Computed values

[HSE06@PBE] Ga2AlPAs2 in I-4m2, (100) surface, 4.0 Å film: theoretical smallest direct gap = 2.425 eV
[revPBE] Hf2Zr3N5 in Immm: volume = 12 Å³ per atom
[WC] In2NAs(11-20) in R3m, d_slab = 5.8 Å: ionization energy = 4.7 eV
[PBEsol] RhCo(010) in Amm2, d_slab = 7.4 Å: work function = 5.0 eV
[PET-OMAD-S (machine-learned potential)] Li2TaSbN4(010) in C2/m, d_slab = 4.6 Å: surface energy = 2.2 J/m²
[PBEsol] HfZrN2 in I4_1/amd: density of states within about 0.2 eV of the Fermi level = 0.299 states/eV per atom
[BLYP] Cd3SeTe2 in P31m: volume = 36 Å³ per atom
[HSE06@PBE] hafnium zirconate(010) in Pmmn, d_slab = 7.2 Å: theoretical band gap = 5.4 eV
[PW91] TeSe(110) in P4/mmm, d_slab = 8.6 Å (remark: doubtful: it includes the strain energy of another functional's geometry): surface energy = 0.1 J/m²
[SevenNet-0 (machine-learned potential)] CoCu in P-6m2: elastic constant C44 = 37.55 GPa
[r2SCAN] AlCu2GaO4 in P-3m1, In_Ga, substitution level 1/4: theoretical widest gap near the Fermi level = 1.544 eV, theoretical gap between filled and empty levels = 1.544 eV; vs expt.: undoped CuAl0.5Ga0.5O2 (alloy, R-3m): band gap = 2.84 eV (optical absorption)
[PBEsol] Ta3N5 in Cmcm, (001) surface, 10.2 Å film: electron affinity = 3.6 eV